Computed values

According to GGA-PBEsol, Au1 Ba1 Ga2 Mg1 (#44) has a density of states within about 0.2 eV of the Fermi level of 0.490 states/eV per atom, a shear modulus (Hill average) of 27.52 GPa, a Young's modulus (Hill average) of 70.92 GPa, a Poisson's ratio (Hill average) of 0.288, a longitudinal speed of sound in a polycrystal of 3.590 km/s and a transverse speed of sound in a polycrystal of 1.957 km/s.
At the HSE06 level, Al1 As1 Ga2 N2 (#156) shows an elastic constant C33 of 261.3 GPa, an elastic constant C44 of 58.70 GPa and a Poisson's ratio (Hill average) of 0.290.
According to r²SCAN, the (100) surface plane of Al2 Ga2 Mn3 (#12) (4.0 Å film) has a work function of 4.4 eV.
At the vdW-DF level, the (11-20) surface plane of Ba2 Cu1 Zn1 (#160) (8.9 Å film) shows a density of states within about 0.2 eV of the Fermi level of 0.778 states/eV per atom.
At the GGA-PBEsol level, an Al-on-Ge substitution (Al_Ge) (site 9 of 11) in Ge11 Sn1 (#1) (1 in 33) shows a substitution energy of 0.2 eV.
According to r²SCAN, neutral antisite Ge on the Sn sublattice (Ge_Sn) in Ge3 Sn2 (#80) (30-atom cell) has a density of states within about 0.4 eV of the Fermi level of 0.040 states/eV per atom.
At the r²SCAN level, the (001) surface of BaSO4 (Pnma) (3.6 Å film) shows an electron affinity of 1.5 eV.
At the GGA-PBEsol level, a neutral P vacancy (site 1 of 4) in Ga4BNP4 (Cm) (30-atom cell) shows a calculated gap between filled and empty levels of 0.000 eV.
According to PBEsol+SOC, the (110) surface plane of Cu1 Ni1 Rh1 Zn1 (#216) (4.1 Å film) has a work function of 4.9 eV.
At the PET-MAD-S 1.6 (machine-learned potential) level, Ca1 La1 P2 Pd2 (#12) shows a volume of 20 Å³ per atom.
At the optB88-vdW level, NbVMoSi (Ama2) shows a density of states within about 0.4 eV of the Fermi level of 0.782 states/eV per atom.
At the LDA level, the (100) surface plane of Au2 Ir1 Zn5 (#139) (10.0 Å film) (remark: doubtful: it includes the strain energy of another functional's geometry) shows a surface energy of 2.0 J/m².
At the LDA level, the (110) surface of NbVRu2 (P4/mmm) (8.2 Å film) shows a work function of 4.9 eV.
According to HSE06, a slab cut parallel to the (101) plane of Ga1 Pt1 Si1 (about 10 Å thick (on the ordered crystal's own axes)) (remark: doubtful) has a density of states within about 0.2 eV of the Fermi level of 0.397 states/eV per atom.
At the GGA-PBEsol level, O6 Sc1 Ta1 Zr1 (#102) shows a volume of 12 Å³ per atom.
Experimentally, Hg1 Tl1 (Pm-3m) has a volume of 25.64 Å³/atom (diffraction). According to vdW-DF, Hg1 Tl1 (#221) has a volume of 31 Å³ per atom.